DFT results

Q: What does LAK give for Sn4S2Te5Se (space group Pm, No. 6) (remark: doubtful: it includes the strain energy of another functional's geometry)?
A: The enthalpy of formation is -0.05 eV per atom.

Task: estimate the PET-OMAD-S (machine-learned potential) result for Mg2ZnSi3N6 (space group P31m).
Answer: enthalpy of formation -0.86 eV per atom

Q: What does r2SCAN meta-GGA give for rock-salt lead monoselenide (space group Fm-3m, No. 225) (remark: doubtful: it includes the strain energy of another functional's geometry)?
A: The enthalpy of formation is -0.70 eV per atom.
In the lab, it shows a formation enthalpy of -102.9 kJ/mol, or -0.5332 eV/atom (298 K).

Q: What does DFT (PBEsol) give for In4SbP3 (space group P-43m)?
A: The enthalpy of formation is -0.13 eV per atom.

Task: estimate the MACE-MPA-0 (machine-learned potential) result for NiPdSi2 (space group Pmm2, No. 25).
Answer: enthalpy of formation -0.42 eV per atom

Task: estimate the SCAN result for Ga2Al3As5 (space group Cm) (remark: doubtful: it includes the strain energy of another functional's geometry).
Answer: enthalpy of formation -0.51 eV per atom

Q: What does AM05 give for GaScN2 (space group Pmn21, No. 31) (remark: doubtful: it includes the strain energy of another functional's geometry)?
A: The enthalpy of formation is -1.22 eV per atom.

Q: What does DFT (PBE) give for Ti3O2 (space group R-3c, No. 167) (remark: doubtful: it includes the strain energy of another functional's geometry)?
A: The enthalpy of formation is -2.06 eV per atom.

Q: What does DFT (PBEsol) give for Ge2Bi2Te5 (space group Cm, No. 8)?
A: The enthalpy of formation is -0.10 eV per atom.
Measurements on Ge2Bi2Te5 (P-3m1) find a formation enthalpy of -210 kJ/mol (powder, 298 K, EMF of concentration cells).

Q: What does r2SCAN meta-GGA give for RuGeS (space group Pmn21, No. 31)?
A: The enthalpy of formation is -0.49 eV per atom.

Q: What does r2SCAN meta-GGA give for 3R-molybdenum(IV) telluride (space group R3m, No. 160) (remark: doubtful: it includes the strain energy of another functional's geometry)?
A: The enthalpy of formation is -0.32 eV per atom.
Experiment gives MoTe2 (P21/m) a formation enthalpy of -84 kJ/mol (powder, 298.15 K, quoted from O'Hare and Hope).

Task: estimate the r²SCAN+D3(BJ) result for GaInSSe (space group P3m1, No. 156) (remark: doubtful: it includes the strain energy of another functional's geometry).
Answer: enthalpy of formation -0.70 eV per atom

Q: What does PET-OMat-S (machine-learned potential) give for NbAl (space group Cmmm)?
A: The enthalpy of formation is -0.28 eV per atom.

Task: estimate the r²SCAN+D3(BJ) result for Sb4SeTe5 (space group P2/m).
Answer: enthalpy of formation -0.16 eV per atom

Task: estimate the DFT (PBEsol) result for Ni3Sn4 (space group C2/m).
Answer: enthalpy of formation -0.30 eV per atom
When Ni3Sn4 (C2/m) is measured, the formation enthalpy is -177.3 kJ/mol, or -0.2625 eV/atom.

Task: estimate the SevenNet-l3i5 (machine-learned potential) result for CoSr2H6 (space group Fm-3m, No. 225).
Answer: enthalpy of formation -0.51 eV per atom

Task: estimate the DFT (PBE) result for Co3Cu2AgSn2 (space group Pmm2) (remark: doubtful: it includes the strain energy of another functional's geometry).
Answer: enthalpy of formation 0.16 eV per atom

Q: What does DFT-LDA give for Al2GaInO6 (space group R32, No. 155) (remark: doubtful: it includes the strain energy of another functional's geometry)?
A: The enthalpy of formation is -2.62 eV per atom.

Q: What does r2SCAN meta-GGA give for a free-standing 2D crystal of Nb3TaS8?
A: The enthalpy of formation is -1.21 eV per atom.

Task: estimate the DFT (PBE) result for NiCoTe4 (space group P-3m1, No. 164) (remark: doubtful).
Answer: enthalpy of formation -0.22 eV per atom

Q: What does DFT (PBEsol) give for Al2Cu3Fe3 (space group R-3m, No. 166)?
A: The enthalpy of formation is -0.05 eV per atom.

Task: estimate the r2SCAN meta-GGA result for 1T-titanium(IV) selenide (space group P-3m1, No. 164) (remark: doubtful: it includes the strain energy of another functional's geometry).
Answer: enthalpy of formation -1.27 eV per atom

Task: estimate the DFT-LDA result for CdZnBe2O4 (space group Pm, No. 6).
Answer: enthalpy of formation -2.10 eV per atom

Task: estimate the PBE+D3(BJ) result for As2Te3 (diarsenic tritelluride) (space group C2/m, No. 12).
Answer: enthalpy of formation -0.01 eV per atom
In the lab, it shows a formation enthalpy of -37.7 kJ/mol (monoclinic, 298.15 K).